Calculated properties

When V₄Zn₃NaO₁₂ (R3̄, rhombohedral) (gap: own, wavelength: 365, period: 100, width: 30, height: 150) is calculated with Meep, on r²SCAN+U, the 365 nm extinction ratio as a wire-grid polarizer is 19.9 dB and the transmission of the wire grid at 365 nm is 68 %.

When RuP4 (C2221) is calculated with DFT (r2SCAN), the magnetic moment per atom is 0.00 μ_B/atom.

We ran DFT (r2SCAN) on AlNbTiC (P6₃mc, hexagonal) (spin-orbit: if heavy) and found that its logarithmic average phonon frequency ω_log in r2SCAN, including any spin-orbit correction is 30.7 meV and its product λ⟨ω²⟩ of EPC constant and mean square phonon frequency in r2SCAN, with any SOC correction is 344 meV².

When CuNa₃Te₂ (Pnma, orthorhombic) is calculated with r²SCAN+rVV10, the bulk elastic modulus is 24 GPa.

When Cd₄Se₃S (Pmn2₁, orthorhombic) is calculated with r²SCAN+rVV10, the calculated density is 5.42 g/cm3, the energy relative to competing phases is 2 meV atom⁻¹ and the atomization energy per atom is 2.79 eV atom⁻¹.

When LaB3O6 (C2/c) is calculated with r²SCANh, the static k value is 8.6.

We ran DFT (r2SCAN) on Be₃Ti₅ (P4/mmm, tetragonal) and found that its modulus of elasticity in shear is 76 GPa and its modulus of elasticity in tension is 190 GPa.

We ran DFT (r2SCAN) on antifluorite dirubidium sulfide and found that its average volume per atom is 39.1 A^3/atom. When it is measured, the volume is 37.31 Å³/atom (diffraction).

When pseudowollastonite-type strontium metagermanate is calculated with AMSET without the carriers' screening of phonons (r²SCAN's bands fitted to HSE06's, with spin-orbit coupling), the polar optical phonon (POP) fraction of intrinsic electron scattering at 900 K is 100 %, the best-to-worst-axis S²σ ratio at 900 K from AMSET, at the electron concentration that maximizes the best-axis S²σ is 1.1, the maximum n-type power factor along the best axis at 900 K (AMSET) is 1.9 μW/(cm K²), the electrical conductivity σ calculated with AMSET for 10¹⁹ cm⁻³ electron doping at 900 K is 8 S/cm and the electron mobility at n = 10¹⁹ cm⁻³ and 900 K (AMSET) is 5 cm2/V·s.

When the Pd₂BaO₄(211) surface (I4₁/a, tetragonal) is calculated with DFT (r2SCAN), the surface energy γ is 0.97 J m-2.

When ScY₂N₃ (P3̄m1, trigonal) is calculated with DD-RSH-CAM with spin-orbit coupling, the calculated DD-RSH-CAM Eg(min. direct) − Eg(fundamental) is 0.62 eV.

We ran r²SCAN+U on CrMgSrF₇ (P2₁/c, monoclinic) (remark: the magnetic order is undecided) and found that its largest local moment is 2.39 Bohr magnetons, its spontaneous magnetization is 0.29 T and its magnetic energy difference ΔE = E_other − EFM (lowest-energy other order) is 0.0 meV per magnetic atom.

We ran PBE0 on MgBaO₂ (P3₁21, trigonal) and found that its calculated band gap Eg is 5.47 eV.

We ran DFT (r2SCAN) on Y₂TeSe₂ (Immm, orthorhombic) (temperature: 600, carriers: holes, doping: 19) and found that its thermoelectric power factor (PF) anisotropy ratio, best/worst axis, with hole doping optimized for the best axis (AMSET, T = 600 K) is 4.8, its p-type zT_max at 600 K for an assumed κ_lat is 0.27, its hole deformation potential is 2.1 eV, its clamped-ion permittivity ε∞ used for AMSET transport calculations is 6.7, its static relative permittivity supplied to AMSET is 14.4 and its effective polar-mode energy Epo is 26 meV.

We ran r²SCAN+rVV10 on Sr₂Ge₃O₈ (P1̄, triclinic) and found that its E_f is -2.40 eV atom⁻¹.

We ran the Bethe-Salpeter equation (on r²SCAN's bands) on lead zirconate titanate 50/50 (Pb₂ZrTiO₆) (P4mm, tetragonal) and found that its BSE binding energy of the lowest singlet exciton is 0.409 eV, its energy of the lowest singlet exciton relative to the lowest triplet is 36.0 meV, its oscillator strength of the first bright exciton along its strongest polarization direction is 0.4 per nm³, its total oscillator strength of the lowest bright exciton is 0.24 per nm³, its energy spacing from the lowest singlet exciton (S1) to the first nondark one is 0.000 meV and its E(first bright exciton) − E(S1) is 265 meV.